Computed values

SrMoO2S in P4/mmm by DFT-PBE => density of states within about 0.2 eV of the Fermi energy 0.497 states/eV per atom
SnGeSi6 in P-42m, at 2 gigapascals by DFT-PBE (remark: without LO-TO splitting) => highest-frequency Γ mode without LO–TO splitting 472 cm⁻¹
YRe2SiC in Cmcm, uniaxial strain ∥ [100]: -0.75% by revPBE => density of states within about 0.2 eV of the Fermi energy 0.444 states/eV per atom
MnBi intermetallic in P6_3/mmc, -0.75% (11-20) biaxial strain by AM05 => cell volume per atom 22 Å3/atom
Ge3Si7 in Imm2, at 4 GPa by Tersoff (force field) => cell volume per atom 20 Å3/atom
rhombohedral Al4C3 in R-3m, -1.5% (0001) biaxial strain by DFT-PBEsol (remark: without LO-TO splitting) => highest-frequency Γ mode without LO–TO splitting 855 cm⁻¹; vs experiment: unstrained Al4C3 (R-3m): highest zone-centre phonon 864.4 cm⁻¹ (powder, Raman)
scandium gallium nitride ScGaN2 in P3m1, lattice fixed to that of AlGaN2 by SCAN => computed bandgap 3.5 eV
Sc3C2I in P-3m1 by TASK => effective mass of electrons 0.58 m0
monoclinic WO3 in P2_1/c by DFT-PBEsol => a 7.618 angstrom, lattice parameter b 7.499 angstrom, c-axis length 7.699 angstrom, ρ 7.003 g/cm3, average distance from each atom to its closest neighbor 1.809 angstrom, conventional unit-cell parameter β 90.38 °; vs experiment: a = 7.297, b = 7.528, c = 7.68 Å (monoclinic, powder, P21/n setting, XRD Rietveld refinement, on the paper's own axes), density 7.3 g/cm³
cadmium rhodium chromium oxide Cd3RhCrO6 in R-3c by PBE+U => a 9.890 angstrom, c-axis length 10.61 angstrom
Ir2RhCoAl4 intermetallic in P4/mmm by SevenNet-l3i5 (machine-learned potential) => c44 100.3 GPa
In2AsAlN4 in I-4 by DFT (r2SCAN) => hole conductivity effective mass (directional harmonic mean) 1.437 m0